In experiments on Si2N2O (Cmc21), the volume is 11.70 Å³/atom (diffraction). When Si2N2O (Cmc2_1, no. 36) is calculated with DFT (LDA), the V/N is 11.8 Å^3/atom.
We ran MACE-MPA-0 (machine-learned potential) on W6CoCu (Pm-3, no. 200) and found that its min. optical phonon freq. at Γ (imag. as negative) is 72.63 cm-1.